crystal & space group & method & V/N [Å³/atom] & experimental value \\
\hline
NiCa₂C₄ & Ibam, no. 72 & DFT (r2SCAN) & 14.0 & - \\
Mg2AgAl3 & R-3m & DFT (r2SCAN) & 18.2 & - \\
RhFeCaGe₂ & I4̄m2, no. 119 & DFT (r2SCAN) & 17.5 & - \\
BiEuBa₂Na₃Sb₂ & Amm2, no. 38 & r2SCAN+rVV10 & 33.7 & - \\
Zn₃Pt₄Ca₂Ge & P4̄m2, no. 115 & DFT (r2SCAN) & 18.5 & - \\
Ir₉RuCo₂ & P4/mmm, no. 123 & DFT (r2SCAN) & 13.7 & - \\
Au₅YCa₄ & P4/mmm, no. 123 & DFT (r2SCAN) & 23.4 & - \\
Ca3Pt2Sn7 & Cmmm & DFT (r2SCAN) & 25.6 & - \\
FeNi2Pt3 & Cmmm & DFT (r2SCAN) & 13.4 & - \\
BaMgInAl2 & Imm2 & DFT (r2SCAN) & 26.5 & - \\
C19H17Cl2PPd & P-1 & r2SCAN+rVV10 & 11.0 & - \\
PtY₃Ge₂ & Pnma, no. 62 & DFT (r2SCAN) & 23.5 & - \\
hydrogen & Pa3̄, no. 205 & r2SCAN+rVV10 & 11.9 & - \\
NbAsO4 & P-1 & DFT (r2SCAN) & 13.8 & - \\
Ga₂RhHf₂ & P4/mbm, no. 127 & DFT (r2SCAN) & 17.1 & - \\
C3H8CoN2O6 & P212121 & r2SCAN+U+rVV10 & 9.9 & volume 10.05 Å³/atom (200 K, diffraction) \\
Ni₅MgLa₁₂ & Immm, no. 71 & DFT (r2SCAN) & 29.3 & - \\
TlRb₃Cs₂I₆ & C2/m, no. 12 & r2SCAN+rVV10 & 50.1 & - \\
In₂Rh₃Nb & P4/mmm, no. 123 & DFT (r2SCAN) & 16.2 & - \\
Sr3Ca4 & Immm & DFT (r2SCAN) & 48.6 & - \\
NaAgBrCl & P-6m2 & r2SCAN+rVV10 & 27.4 & - \\
MoWB₂ & I4₁md, no. 109 & DFT (r2SCAN) & 10.3 & - \\
AuScO2 & P63/mmc & DFT (r2SCAN) & 13.8 & - \\
Y5InSn2 & I4/mcm & DFT (r2SCAN) & 29.0 & - \\